formula  symmetry  system  functional  remark  result  lab value
inverse Heusler Mn$_2$CoSi  F-43m  -  PBEsol+DMFT  -  maximum dynamically screened moment of a d shell in the paramagnetic state 2.626 Bohr magnetons; largest unscreened (instantaneous) d-shell local moment 2.989 Bohr magnetons  -
NbMoB$_4$  P6/mmm  1 + 1 superlattice  rVV10  doubtful: it includes the strain energy of another functional's geometry  ΔE$_f$ -0.43 eV atom⁻¹  -
RhSi  Pnma  -  PET-OMat-S (machine-learned potential)  -  volume 14.0 Å³ per atom  RhSi (P21/c): volume = 13.04 Å³/atom (diffraction)
ordered In$_{0.5}$Al$_{0.5}$P$_{0.5}$Sb$_{0.5}$  P-4m2  -  PET-OMat-S (machine-learned potential)  -  ΔE$_f$ -0.21 eV atom⁻¹  -